Computed values

crystal	symmetry	measured	theory	remark	ΔEf [eV atom⁻¹]
orthorhombic CaPb2Te3	#71	-	r2SCAN+rVV10	-	-0.96
tetragonal Ca5AuZn4	#123	-	PET-OMat-S (machine-learned potential)	-	-0.35
trigonal sodium bismuthide (Na3Bi)	#165	Na3Bi (P63/mmc): formation enthalpy = -191 kJ/mol	LDA	doubtful: it includes the strain energy of another functional's geometry	-0.42
hexagonal ScAuGa	#194	-	WC	doubtful: it includes the strain energy of another functional's geometry	-0.78
orthorhombic Al3P2Sb	#44	-	optB86b-vdW	doubtful: it includes the strain energy of another functional's geometry	-0.45
monoclinic Hf7NbIn4	#8	-	r2SCAN	-	-0.20
orthorhombic ZrNbTa2SiGe	#44	-	MACE-MPA-0 (machine-learned potential)	-	-0.52
rhombohedral Co3GaIn3	#166	-	r2SCAN	-	0.09
orthorhombic Sr2IrGe	#38	-	vdW-DF2	doubtful: it includes the strain energy of another functional's geometry	-0.61
Pd2CuAl3	P-3m1	-	PET-OMat-S (machine-learned potential)	-	-0.66
orthorhombic mercury sulfide (HgS)	#59	HgS (phase not stated): formation enthalpy = -58.2 kJ/mol (298 K)	PET-OMat-S (machine-learned potential)	-	-0.07
K2AuIBr4	C2/m	-	vdW-DF-cx	doubtful: it includes the strain energy of another functional's geometry	-1.24
KNaNbOF5	P4/nmm	-	SevenNet-l3i5 (machine-learned potential)	-	-2.99
monoclinic TeS	#5	-	r2SCAN+D3(BJ)-ATM+SOC	-	-0.01
orthorhombic BaPtGaSnGe	#39	-	optB88-vdW	doubtful: it includes the strain energy of another functional's geometry	-0.70
monoclinic RuRh2Pt6	#12	-	r2SCAN+SOC	-	0.00
Cs2BaZnCdS4	Cm	-	MS-B86bl	doubtful: it includes the strain energy of another functional's geometry	-1.18
orthorhombic V3Cr	#71	-	PET-OMat-S (machine-learned potential)	-	-0.04
Sc4Rh8TlInAl2	I4/mmm	-	HSE06	-	-1.16
orthorhombic CaMgTi2O6	#31	-	BEEF-vdW	-	-3.06
hexagonal Hf3Au2CuAl3	#189	-	PET-MAD-S 1.6 (machine-learned potential)	-	-0.54
monoclinic ordered In0.5Ga0.5P	#8	-	HSE06	-	-0.41
tetragonal Sc2ZrZn	#123	-	SevenNet-l3i5 (machine-learned potential)	-	-0.16
monoclinic Mg2Zn3Al2	#12	-	HSE06	doubtful: it includes the strain energy of another functional's geometry	0.01
Fe4NiAl3	Cmmm	-	PBEsol	-	-0.21
monoclinic Pb5SnSe6	#10	-	PBEsol	-	-0.52
monoclinic RbSb	#14	RbSb (P212121): formation enthalpy = -100 kJ/mol (298.15 K, National Bureau of Standards selected value)	WC	doubtful: it includes the strain energy of another functional's geometry	-0.50
monoclinic Pt4Cu3Al	#12	-	PET-OMat-S (machine-learned potential)	-	-0.44
In5P2Sb3	Imm2	-	PBEsol	-	-0.10
orthorhombic Sc6AlGaO2	#69	-	PBEsol	-	-1.48
tetragonal Sc5Ru4Ga	#123	-	MACE-MPA-0 (machine-learned potential)	-	-0.60
tetragonal ordered W0.5Mo0.5Si	#99	-	PBEsol	-	-0.41